At the DFT (PBEsol) level, Ti3AlC2 (P63/mmc) (-0.75% biaxial strain in the (0001) plane) shows a unit-cell parameter a of 3.028 angstrom, a lattice parameter c of 18.57 angstrom, a calculated density of 4.381 g cm⁻³, a mean nearest-neighbour distance of 2.210 angstrom, a min. C–1NN distance of 2.053 angstrom and a longest C–neighbour distance in the first coordination sphere of 2.169 angstrom. Experimentally, unstrained Ti3AlC2 (312 MAX phase, P63/mmc) has a = 3.078, c = 18.579 Å (polycrystal, XRD Rietveld refinement) and a density of 4.2 g/cm³.
According to r2SCAN meta-GGA, BaFe2ZrO6 (P4/mmm) has a near-Fermi-level density of states (DOS, window half-width ≈ 0.2 eV) of 0.450 states/eV per atom, a DOS spin polarization near E_F of -61.17 % and a largest single-site spin moment (m_max) of 3.533 μB.
According to HSE06 hybrid DFT, BaPbZr2O6 (Amm2) has a computed direct band gap of 5.178 eV.
At the MACE-MPA-0 (machine-learned potential) level, RhCd2 (P4/mmm) (+1.6% biaxial strain in the (001) plane, other dimensions held) shows an energy relative to the unstrained structure of 4.620 meV/atom and a mean in-plane normal stress in the tension-positive convention of 2.031 GPa.
According to r2SCAN meta-GGA, CaMgGe (F-43m) ((111) biaxial strain, ε = -2%) has an energy relative to the unstrained structure of 6.042 meV/atom and a mean in-plane normal stress in the tension-positive convention of -1.816 GPa.
According to PET-MAD-S 1.6 (machine-learned potential), CuAu-ordered GaAlN2 has a volume of 10.9 A^3/atom.
At the r2SCAN meta-GGA level, Pd4GeSi (Pmmn) (at 4 GPa) shows a volume of 14.2 A^3/atom.
According to AM05, wurtzite SiGe (P63mc) has a computed direct band gap of 0.494 eV.
At the DFT-LDA level, an atomically thin sheet of ScSbSe2Te (in-plane strain: +2%, biaxial) shows a computed direct band gap of 0.641 eV.
At the DFT (PBEsol) level, TiBiFe2O6 (R3) ((0001) biaxial strain, ε = +1%) (remark: doubtful: the average over energy may be far from the value at the Fermi level itself, and can even change the other way) shows a near-Fermi-level density of states (DOS, window half-width ≈ 0.2 eV) of 0.777 states/eV per atom.
According to r2SCAN meta-GGA, Si2GeSn (P3m1) (+0.5% uniaxial strain parallel to [0001]) has a near-Fermi-level density of states (DOS, window half-width ≈ 0.2 eV) of 0.070 states/eV per atom, an energy relative to the unstrained structure of 0.281 meV/atom and a tension-positive uniaxial stress of 0.772 GPa.
According to DFT (PBE), TaNb2VO10 (Pm) (remark: doubtful: it includes the strain energy of another functional's geometry) has a ΔE_f of -2.57 eV/atom.
According to GFN1-xTB (tight binding), Ga2PAs (R3m) (on the lattice of In2PAs) (remark: without LO-TO splitting) has a maximum zone-center phonon frequency (no LO-TO splitting) of 260 1/cm.
According to PBEsol+U, Cs3CuF5 (P4/mbm) (+3% uniaxial strain along [110]) has a largest single-site spin moment (m_max) of 0.000 μB.
According to DFT (PBE), Pd3CoSe2Te2 (P3m1) ((0001) biaxial strain, ε = +1.2%) (remark: doubtful) has a near-Fermi-level density of states (DOS, window half-width ≈ 0.2 eV) of 0.746 states/eV per atom.
According to DFT (PBEsol), a sheet of YInSe2Cl2 (on the lattice of YInTe2Cl2) (remark: doubtful) has an E_vac − E_VBM of 6.60 eV.
At the MACE-MPA-0+D3(BJ) (machine-learned potential) level, InCu7O4 (P2/m) shows a volume of 13.5 A^3/atom.
According to MACE-MPA-0 (machine-learned potential), La2MgPb (P63/mmc) has a VRH shear modulus G of 12.14 GPa, a modulus of elasticity (Hill average) of 32.89 GPa, an elastic stiffness coefficient c11 of 51.15 GPa, an elastic stiffness coefficient c12 of 30.79 GPa, an elastic stiffness coefficient c13 of 29.59 GPa and an elastic stiffness coefficient c33 of 57.81 GPa.
At the DFT (PBEsol) level, ilmenite-type MgSnO3 shows a volume of 11.3 A^3/atom.
At the PBE+D3(BJ) level, In3GaP4 (Pmm2) ((001) biaxial strain, ε = +3%) shows a m_h* (harmonic average over directions) of 0.131 mₑ.
At the DFT (PBE) level, Ag4AlVO6 (F222) (+2% uniaxial strain parallel to [010]) shows an energy relative to the unstrained structure of 0.671 meV/atom and a tension-positive uniaxial stress of 1.062 GPa.
At the HSE06@PBE level, B2 RbCl ((110) biaxial strain, ε = -1%) shows a computed direct band gap of 6.561 eV. As measured, unstrained RbCl (NaCl type, Fm-3m) has a band gap of 8.2 eV.
At the DFT (PBEsol) level, HfNb2MoN4 (P2/m) (+3% biaxial strain in the (001) plane, other dimensions held) shows a near-Fermi-level density of states (DOS, window half-width ≈ 0.2 eV) of 0.327 states/eV per atom, an energy relative to the unstrained structure of 39.85 meV/atom and a mean in-plane normal stress in the tension-positive convention of 18.83 GPa.
According to DFT-LDA, PbSnNF (Amm2) has a ΔE_f of -0.59 eV/atom.
According to r2SCAN meta-GGA, ZrPtNi2Si4 (Pm) (under 8 GPa pressure) has a near-Fermi-level density of states (DOS, window half-width ≈ 0.2 eV) of 0.339 states/eV per atom.
At the DFT (PBE) level, MnCoB4 (Pmm2) ((001) biaxial strain, ε = +1.2%) shows a computed bandgap energy of 0.00 eV.
At the DFT-LDA level, LiAuS2 (Pnnm) shows a m_h* (harmonic average over directions) of 1.134 mₑ, a VRH shear modulus G of 14.57 GPa, a modulus of elasticity (Hill average) of 40.02 GPa, a Voigt-Reuss-Hill Poisson ratio ν_VRH of 0.374 and an aggregate compressional wave velocity V_P of 3.417 km s⁻¹.
At the DFT (PBE) level, cubic LaAlO3 (Pm-3m) (-3% uniaxial strain along [110]) shows a calculated density of 6.526 g cm⁻³, a mean nearest-neighbour distance of 2.036 angstrom, a min. La–1NN distance of 2.614 angstrom, a longest La–neighbour distance in the first coordination sphere of 2.703 angstrom and a mean strain normal to the load axis of 0.694 %. Experimentally, unstrained LaAlO3 (rhombohedral perovskite, R-3c) has a density of 6.51 g/cm³.
According to DFT (PBEsol), an atomically thin sheet of VSe2 has a DOS spin polarization near E_F of -11.19 %.
At the DFT (PBE) level, GeSiO3 (Amm2) shows an average electron effective mass of 0.57 mₑ.
According to r2SCAN meta-GGA, HfNbCN (P3m1) (at the lattice parameters of HfZrCN) has a near-Fermi-level density of states (DOS, window half-width ≈ 0.2 eV) of 0.160 states/eV per atom and an average Fermi velocity of 4.467 10⁵ m/s.
At the DFT-LDA level, 1T-TiSe2 (under 1.5 GPa pressure) shows a volume of 19.2 A^3/atom. When TiSe2 (P-3m1) at ambient pressure is measured, the volume is 21.60 Å³/atom (diffraction).